{"compound": "Pca21-phase Hf0.5Zr0.5O2 doped with 12.5% Y and 6.25% Ge (cation-site basis) and containing 3.12% compensating O vacancies (O-site basis)", "system": "fully relaxed, single Hf13Zr13Y4Ge2O62 SQS", "method": "r2SCAN+rVV10", "remark": "not checked against measurements", "lattice parameter a [angstrom]": 5.245, "b-axis length [angstrom]": 5.084, "c-axis length [angstrom]": 5.109}
{"compound": "rutile TiO2", "system": "(110) film clamped to the lattice of IrO2, space group Cmm2, the ideal rutile cell's axes a ≤ b", "method": "r2SCAN+rVV10", "remark": "not checked against measurements", "lattice parameter a [angstrom]": 4.492, "cell length b [angstrom]": 4.492, "cell length c [angstrom]": 3.161, "formula-unit volume [Å3]": 31.89, "maximum lattice angle deviation from 90° [degrees]": 0.5}
{"compound": "WC-type zirconium monotelluride", "measured": "a = 3.763, c = 3.862 Å (diffraction)", "method": "r2SCAN meta-GGA", "lattice parameter a [angstrom]": 3.806, "unit cell dimension c [angstrom]": 3.869}
{"compound": "zinc blende AlN with Mg on 16.7% of the cation sites and Si on 16.7% of the cation sites", "system": "stress-free, one quasi-random Al32Mg8Si8N48 cell", "method": "r2SCAN meta-GGA", "remark": "not checked against measurements", "lattice parameter a [angstrom]": 4.383}